Calculated properties

MgZn2S3 (space group I-4m2), temperature: 300 by Boltzmann equation in r²SCAN+rVV10 → average lattice thermal conductivity at 300 K (r2SCAN+rVV10) 16.8 W/mK, minimum over directions of the lattice thermal conductivity κ_l at 300 K from r2SCAN Boltzmann transport 12.90 W/mK, κ_L anisotropy (max/min) at 300 K from the r²SCAN phonon BTE 1.46, r2SCAN BTE mode-averaged phonon linewidth normalized by frequency at 300 K 1.17 %, wave-like tunneling fraction of the lattice thermal conductivity at 300 K from the Boltzmann transport equation with r2SCAN 0.91 %
MgBe3Te4 (space group P-43m, cubic), temperature: 300 by Boltzmann equation in r²SCAN+rVV10 → average lattice thermal conductivity at 300 K (r2SCAN+rVV10) 20.0 W/mK, minimum over directions of the lattice thermal conductivity κ_l at 300 K from r2SCAN Boltzmann transport 20.04 W/mK, κ_L anisotropy (max/min) at 300 K from the r²SCAN phonon BTE 1.00, r2SCAN BTE mode-averaged phonon linewidth normalized by frequency at 300 K 0.71 %, wave-like tunneling fraction of the lattice thermal conductivity at 300 K from the Boltzmann transport equation with r2SCAN 0.85 %
TlAgMn3Te4 (space group Ima2, orthorhombic), temperature: 300 by Boltzmann equation in r²SCAN+rVV10 (remark: without scattering by spins) → average lattice thermal conductivity at 300 K (r2SCAN+rVV10) 0.30 W/mK, minimum over directions of the lattice thermal conductivity κ_l at 300 K from r2SCAN Boltzmann transport 0.18 W/mK, κ_L anisotropy (max/min) at 300 K from the r²SCAN phonon BTE 2.08
zinc blende cadmium selenide, temperature: 300 by Boltzmann equation in r²SCAN+rVV10 → average lattice thermal conductivity at 300 K (r2SCAN+rVV10) 7 W/mK, minimum over directions of the lattice thermal conductivity κ_l at 300 K from r2SCAN Boltzmann transport 7.03 W/mK, κ_L anisotropy (max/min) at 300 K from the r²SCAN phonon BTE 1.00, r2SCAN BTE mode-averaged phonon linewidth normalized by frequency at 300 K 2.58 %, wave-like tunneling fraction of the lattice thermal conductivity at 300 K from the Boltzmann transport equation with r2SCAN 1.76 % [measured: CdSe (P63mc): thermal conductivity 7.2 W/(m K) (polycrystal, 295 K, less the electrons' part, laser flash)]